DFT results

Compound & Symmetry & Case & Theory & Result & experimental value \\
\hline
CoAg & R-3m & - & MACE-MPA-0 (machine-learned potential) & volume 14.6 Å³ per atom & - \\
YSc2In3N6 & C2/m & +1.6% uniaxial strain parallel to [010] & DFT-PBEsol & energy relative to the unstrained cell 2.308 meV/atom; uniaxial stress, positive in tension 3.786 GPa & - \\
Ag & Fm-3m & - & DFT-r2SCAN & density 10.36 g/cm³; mean distance to the nearest neighbour 2.902 Å; lattice constant a 4.104 Å; mean distance from the Ag site to its 12 nearest neighbours 2.902 Å & density 10.49 g/cm³ (cubic), a = 4.086 Å (fcc) \\
TiSi3O8 & R3m & -4.5% uniaxial strain parallel to [1-100] & PET-OMat-S (machine-learned potential) & energy relative to the unstrained cell -7.668 meV/atom; uniaxial stress, positive in tension -1.275 GPa & - \\